Computed values

Task: estimate the r²SCAN+rVV10 result for BiIn3S4 in Cc.
Answer: volume per atom 25.4 A^3/atom

Task: estimate the DFT (r2SCAN) result for a V_O× center in Sr₆TaO₈ in Fm-3m, No. 225.
Answer: vacancy-induced change in total magnetic moment -1.09 μ_B

Q: What does r²SCAN+rVV10 give for the (10-2) surface of Zn3Ga2Se6 in C2?
A: The E_surf is 0.58 J m-2.

Q: What does DFT (r2SCAN) give for W₃I₇ in C2/c, No. 15?
A: The volume per atom is 38.8 A^3/atom.

Q: What does r²SCAN+rVV10 give for ZrI2 in Pmn21?
A: The volume per atom is 32.4 A^3/atom.
Measurements on it find a volume of 31.73 Å³/atom (diffraction).

Q: What does DFT (r2SCAN) give for ScTiAs in I4/mmm?
A: The maximum on-site magnetic moment is 0.61 μ_B, the magnetization is 0.00 T, the Fermi-level spin polarization magnitude is 0.00 % and the energy change from FM to the most stable non-FM ordering is -28 meV per magnetic atom.

Task: estimate the r²SCANh result for ordered Cu₂Mg₀.₁₂₅Cd₀.₈₇₅SnS₄ in I-42m, No. 121.
Answer: net magnetic moment μ 0.00 μ_B/atom

Q: What does r²SCAN+rVV10 give for BaAg₂SiSe₄ in I-42m, No. 121?
A: The net magnetic moment μ is 0.00 μ_B/atom.

Task: estimate the DFT (r2SCAN) result for a Hᵢ center in SrMg₅ in Pmma, No. 51.
Answer: binding energy E_b of one inserted H atom 0.26 eV, volume change on inserting one H atom 1.8 Å3 and change in total magnetization of the cell upon insertion of one H atom 0.00 μ_B

Task: estimate the DFT (r2SCAN) result for Mn₂Pd₃ in C2/m, No. 12.
Answer: shear modulus 59 GPa and Young modulus 154 GPa

Task: estimate the r²SCAN+rVV10 result for the (001) surface of VCuAl2 in P4/mmm.
Answer: E_surf 1.92 J m-2

Task: estimate the r²SCAN+rVV10 result for YCu₂Te₃ in C2/m, No. 12.
Answer: shear modulus 25 GPa and Young modulus 65 GPa

Task: estimate the DFT (r2SCAN) result for the (111) surface of Ta2Ni3Ru3 in Pmmm.
Answer: vacuum work function 4.48 eV

Task: estimate the RPBE result for a (011)-oriented Fe₉Ir₃B₄ surface in Pm, No. 6 (slab: large).
Answer: ΔE_OH* (RPBE) -0.79 eV, ΔE_OOH* (RPBE) 2.87 eV and E_ads(OH) − E_ads(OOH) (RPBE) -3.653 eV

Q: What does RPBE give for a (100)-oriented Mn₂V₃O₈ surface in C2/m, No. 12 (slab: large)?
A: The ΔE_H₂O* (RPBE) is -0.58 eV, the ΔE_NH₃* (RPBE) is -0.75 eV and the E_ads(H₂O) − E_ads(NH₃) (RPBE) is 0.17 eV.

Task: estimate the DFT (r2SCAN) result for Ag₃AsS₄ in Pmn2₁, No. 31 (remark: no self-trapped carrier was found).
Answer: self-trapping energy E_ST of a hole 0.00 eV